GaHCl2 (C2/c): calculated and measured properties

Volume
- calculated, r2SCAN+D4: 22.28 Å³/atom
- calculated, r2SCAN+rVV10: 21.74 Å³/atom
- expt.: 22.85 Å³/atom (143 K, diffraction)